First-principles data

According to r²SCAN, intermetallic InGa5Bi6 [#156] ((0001)-plane biaxial strain: -3%) has a (0001) out-of-plane strain of 2.147 %. According to HISS, ordered CdS0.2Se0.8 [#160] has a volume of 27.8 Å3/atom. At the r²SCAN level, ordered Cd0.25Mg0.75S0.25Te0.75 [#160] shows a lowest ω_opt(Γ) (< 0 if imaginary) of 51.04 cm-1. At the r2SCAN+SOC level, the indium bismuth oxide InBiO2 [#194] ((11-20)-plane biaxial strain: -1.2%) shows a near-Fermi-level density of states (DOS, window half-width ≈ 0.2 eV) of 0.157 states/eV per atom, an energy relative to the unstrained structure of 3.258 meV/atom and an average in-plane stress (tensile positive) of -2.702 GPa. At the GGA-PBEsol level, the magnesium titanium oxide Mg2TiO4 [#164] (+3% [1-100]/[0001] shear strain) shows a computed minimum direct band gap of 4.411 eV. According to BEEF-vdW, AlPGeS [#156] has a volume of 23.7 Å3/atom. According to r2SCAN+D3(BJ), the rubidium gold oxide RbAuO2 [#63] has a volume of 20.8 Å3/atom. Experimentally, RbAuO2 (Cmcm) has a volume of 20.89 Å³/atom (diffraction). According to GGA-PBEsol, the strontium zinc oxide Sr2ZnO3 [#71] has a volume of 14.3 Å3/atom.